Simulation summary

compound & symmetry & system & functional & remark & result & expt. \\
\hline
Th3N4 & R-3m & - & r2SCAN meta-GGA & - & mean linear thermal expansion at 300 K in the full quasi-harmonic approximation by r2SCAN 8.5 10⁻⁶/K; share of the positive part of the expansion at 300 K that modes with a negative Grüneisen parameter cancel, by r2SCAN 1 % & - \\
Ca2Cd3Se4S & I-4m2 & - & HSE06 hybrid DFT & - & net moment 0.0 μB per atom & - \\
NaCuSe2 & Pnnm & - & r2SCAN+rVV10 & - & lattice thermal conductivity in its best direction at 300 K by the Boltzmann equation in r2SCAN 7.44 W/(m K) & - \\
Mg2HgCdSe4 & I-42m & temperature: 300 & HSE06 hybrid DFT & - & lattice thermal conductivity in its best direction at 300 K by the Boltzmann equation in HSE06 3.23 W/(m K); mean lattice thermal conductivity with one isotope of each element at 300 K by the Boltzmann equation in HSE06 2.90 W/(m K); share of the heat-carrying phonons' scattering that is by four-phonon collisions at 300 K by the Boltzmann equation in HSE06 21.8 %; free path beyond which half of the heat is carried at 300 K by the Boltzmann equation in HSE06 50.9 nm; lattice thermal conductivity along a at 300 K by the Boltzmann equation in HSE06 3.23 W/(m K); lattice thermal conductivity along b at 300 K by the Boltzmann equation in HSE06 3.23 W/(m K) & - \\
tausonite (SrTiO3) & - & - & r2SCAN+rVV10 & - & net moment 0.0 μB per atom & - \\
stannite Cu2ZnSiTe4 & - & - & r2SCAN+rVV10 & - & hydrostatic piezoelectric coefficient 0.0 pC/N; largest piezoelectric shear coefficient 2.54 pC/N; largest coupling of a shear thickness vibration 0.1 % & - \\
Cu2GaAlTe4 & I-4 & - & r2SCAN+rVV10 & - & density 5.65 g/cm³; energy above competing phases 1 meV/atom; cohesive energy 3.49 eV/atom & - \\
Ruddlesden-Popper K3Mn2F7 & - & - & r2SCAN+U & - & energy of formation -3.0 eV per atom & - \\
Na2NiO2(132) surface & Cmc21 & no spin & r2SCAN+rVV10 & may be polar & surface energy 1.3 J/m² & - \\
BiSc(PO4)2 & I-4m2 & - & HSE06 hybrid DFT & - & energy of formation -2.5 eV per atom & - \\
α-Mg2SiO4 & - & - & r2SCAN meta-GGA & - & volume 10 Å³ per atom & volume 10.37 Å³/atom (295 K, diffraction) \\
CaTiAs2 & R-3m & - & r2SCAN meta-GGA & - & volume 21 Å³ per atom & - \\
In3SiO6 & R-3 & - & r2SCAN with the coupling to phonons & - & Sommerfeld coefficient γ in r2SCAN 4.42 mJ/(mol K²) & - \\
Mn3Si2Se6(10-10) surface & P-31c & - & r2SCAN meta-GGA & - & surface energy 0.4 J/m² & - \\
YSn2(131) surface & Cmcm & - & r2SCAN meta-GGA & - & work function 3.9 eV & - \\
MnV(P2O7)2 & P1 & - & r2SCAN+U & without scattering by spins & lattice thermal conductivity along a at 300 K by the Boltzmann equation in r2SCAN+U 3.91 W/(m K); lattice thermal conductivity along b at 300 K by the Boltzmann equation in r2SCAN+U 2.99 W/(m K); lattice thermal conductivity along c at 300 K by the Boltzmann equation in r2SCAN+U 2.39 W/(m K); lattice thermal conductivity in its best direction at 300 K by the Boltzmann equation in r2SCAN+U 4.14 W/(m K); mean lattice thermal conductivity with one isotope of each element at 300 K by the Boltzmann equation in r2SCAN+U 2.97 W/(m K) & - \\
Bi3InTa4O16 & P1 & - & r2SCAN meta-GGA & - & lattice thermal conductivity along a at 300 K by the Boltzmann equation in r2SCAN 1.83 W/(m K); lattice thermal conductivity along b at 300 K by the Boltzmann equation in r2SCAN 1.87 W/(m K); lattice thermal conductivity along c at 300 K by the Boltzmann equation in r2SCAN 1.57 W/(m K); free path beyond which half of the heat is carried at 300 K by the Boltzmann equation in r2SCAN 12.5 nm; mean lattice thermal conductivity with one isotope of each element at 300 K by the Boltzmann equation in r2SCAN 1.75 W/(m K); share of the heat-carrying phonons' scattering that is by four-phonon collisions at 300 K by the Boltzmann equation in r2SCAN 13.0 % & - \\
Mg4ZnSe5 & Cmc21 & - & evGW0 & - & computed band gap 4.4 eV & - \\
Mn2Co4GaGe & R-3m & - & r2SCAN meta-GGA & - & energy of formation -0.3 eV per atom & - \\
LuPaO4 & P4/mmm & - & G0W0 with the Bethe-Salpeter equation (from r2SCAN) & estimated for the indirect exciton, with the direct one at 4.84 eV & computed optical gap by G0W0 and the Bethe-Salpeter equation 4.62 eV & - \\
MAB phase Mn2AlB2 & Cmmm & - & r2SCAN meta-GGA & - & density 5.49 g/cm³; energy above competing phases -12 meV/atom; cohesive energy 4.88 eV/atom; states at Fermi level 0.36 per eV per atom & - \\
Co2SbTe2 & P63/mmc & - & r2SCAN+rVV10 & - & shear modulus 34 GPa; Young's modulus 86 GPa & - \\
NaNbSe2 & P63/mmc & - & Boltzmann equation in r2SCAN+rVV10 & - & share of the lattice thermal conductivity that is tunnelling between modes at 300 K by the Boltzmann equation in r2SCAN 1.32 %; ratio of the best direction's lattice thermal conductivity to the worst's at 300 K by the Boltzmann equation in r2SCAN 2.74; lattice thermal conductivity in its worst direction at 300 K by the Boltzmann equation in r2SCAN 4.62 W/(m K); mean width of the phonons, as a share of their frequency, at 300 K by the Boltzmann equation in r2SCAN 0.81 %; mean lattice thermal conductivity at 300 K by the Boltzmann equation in r2SCAN 9.96 W/(m K) & - \\
ScTi3As2 & I4mm & - & r2SCAN meta-GGA & - & net moment 0.0 μB per atom & - \\